| crystal | symmetry | system | theory | remark | result | lab value |
|---|---|---|---|---|---|---|
| TiO2 | Pnma | (001) surface, 18.1 Å film | LDA | - | ionization potential 6.82 eV | TiO2 (P42/mnm): ionisation energy 7.36 eV (single crystal, (001) face, photoelectron spectroscopy) |
| TiClF | P6$_3$/mmc | (11$\bar{2}$0) facet, 4.0 Å slab | r2SCAN | doubtful | work function 4.02 eV | - |
| orthorhombic antimony selenide | - | isolated sheet, 2 layers thick | rev-vdW-DF2 | - | mean distance to the nearest neighbour 2.687 Å; height between the outermost atoms 11.35 Å; mean spacing of the layers 6.058 Å | - |
| In$_2$AlNP$_2$ | P3m1 | (11$\bar{2}$0) facet, 7.7 Å slab | RPBE | - | calculated smallest direct gap 1.022 eV | - |
| alpha-lead orthovanadate | - | In$_\text{Pb}$ center (8-fold site), 1-in-6 replacement | HSE06 | doubtful | net spin moment of the cell 0.000 μB; largest spin moment on one atom 0.000 μB | - |
| beta-TaNO | P21/c | Ge substituting for N, 1 in 8 | PBE | - | substitution energy 7.22 eV | - |
| InGaSe$_2$ | P$\bar{3}$m1 | Fe$_\text{Ga}$ center, doped with 12.5% iron and biaxially strained by -1.2% in the (0001) plane | r2SCAN+rVV10 | doubtful | net spin moment of the cell 4.996 μB; largest spin moment on one atom 3.636 μB | - |
| Ti2NbN3 | Immm | - | PBEsol | - | volume 9.7 Å³ per atom | - |
| bismuth telluride (Bi$_2$Te$_3$) | R$\bar{3}$m | isolated sheet, 3 layers thick | optB86b-vdW | - | electron affinity 4.61 eV | Bi2Te3 (R-3m): electron affinity 5.2 eV |
| hcp aluminum | P6$_3$/mmc | - | PET-MAD-S 1.6 (machine-learned potential) | - | volume 16.0 Å³ per atom | Al (Fm-3m): volume 16.41 Å³/atom (diffraction) |
| Ga$_2$Al$_2$N$_3$P | P3m1 | Ga$_\text{Al}$[0] center (next to 1 N), 32-atom host supercell | PBE | - | density of states within about 0.4 eV of the Fermi level 0.059 states/eV per atom | - |
| TiNiSi | F-43m | - | GW (G0W0 from PBE) | - | calculated band gap 1.12 eV | - |
| Ga$_2$AlAs$_3$ | P3m1 | (11$\bar{2}$0) facet, 10.2 Å slab | LDA | doubtful: it includes the strain energy of another functional's geometry | surface energy 0.85 J/m² | - |
| MgZn$_3$O$_4$ | R3m | (11$\bar{2}$0) facet, 4.8 Å slab | PBEsol | - | electron affinity 3.93 eV | - |
| CsRbPt$_3$S$_4$ | Fmm2 | (110) facet, 5.5 Å slab | HSE06@PBE | doubtful: the step to a band edge, which was taken from another method's bands, may not hold here | electron affinity 2.98 eV | - |
| TiNbO4 | P-421m | (100) surface, 9.4 Å film | PBE | doubtful: the gap is so narrow that the bands may be crossed or inverted | calculated smallest direct gap 0.216 eV | - |
| HfSn$_2$S$_6$ | R$\bar{3}$ | isolated sheet, 2 layers thick | PBE | - | ionization potential 6.81 eV | - |
| PbSnSTe | R3m | Te$_\text{Sn}$[0] center, 28-atom host supercell | r2SCAN+rVV10 | - | calculated widest gap near the Fermi level 0.223 eV; calculated gap between filled and empty levels 0.223 eV | - |
| Ga$_5$P$_4$Sb | I$\bar{4}$m2 | (100) facet, 5.9 Å slab | SevenNet-0 (machine-learned potential) | - | surface energy 0.61 J/m² | - |
| NbBiCl | P3m1 | sheet, 1 layer | PBE | doubtful: it includes the strain energy of another functional's geometry | energy of formation -0.39 eV per atom | - |
| ScAlN$_2$ | P3m1 | Sc$_\text{i}$[0] center, 36-atom host supercell | PBEsol0 | - | calculated widest gap near the Fermi level 2.125 eV; calculated gap between filled and empty levels 1.244 eV; net spin moment of the cell 1 μB; largest spin moment on one atom 0.221 μB | - |
| M-type lutetium tantalate | C2/c | - | SevenNet-0 (machine-learned potential) | - | volume 12.0 Å³ per atom | LuTaO4 (P2/c): volume 11.92 Å³/atom (diffraction) |
| Al$_3$In$_3$P$_5$As | P1 | - | PET-OMAD-S (machine-learned potential) | - | energy of formation -0.36 eV per atom | - |
| Mg2TiGeO6 | R3 | neutral O vacancy (site 1 of 2), 40-atom cell | PBE | - | mean outward shift of the defect site's first shell of neighbours 0.059 Å; largest shift of a host atom 0.293 Å | - |
| Ge4Si | C2/m | (001) surface, 16.5 Å film, hydrogen-capped | PET-OMAD-S (machine-learned potential) | - | surface energy relative to the bulk and H2 molecules 0.464 J/m² | - |
| TaZrTe$_4$ | P2/m | - | vdW-DF-cx | - | density of states within about 0.4 eV of the Fermi level 0.508 states/eV per atom | - |
| In$_2$TeSe | Cm | isolated sheet, 1-layer | LDA | doubtful: it includes the strain energy of another functional's geometry | energy of formation -0.35 eV per atom | - |
| NaBiTe$_2$ | R$\bar{3}$m | (11$\bar{2}$0) facet, 6.8 Å slab | HSE06@PBE | - | calculated band gap 0.93 eV | - |
| BiTaSe4 | P2/m | - | PBE+D3(BJ) | - | lattice constant a 5.834 Å; lattice constant b 3.733 Å; lattice constant c 6.965 Å; density 7.733 g/cm³; mean distance to the nearest neighbour 2.640 Å; β of the conventional cell 92.42 ° | - |
| FePTe$_3$ | - | isolated sheet | rVV10 | - | electron affinity 4.82 eV | - |
| cubic diamond (carbon) | - | (110) facet, H-capped slab of thickness 3.8 Å | PBEsol | - | surface energy relative to the bulk and H2 molecules -0.814 J/m² | - |
| Li$_2$PdAl | F$\bar{4}$3m | Ge$_\text{Al}$ center, 1-in-8 replacement | PBE | doubtful | density of states within about 0.4 eV of the Fermi level 0.363 states/eV per atom | - |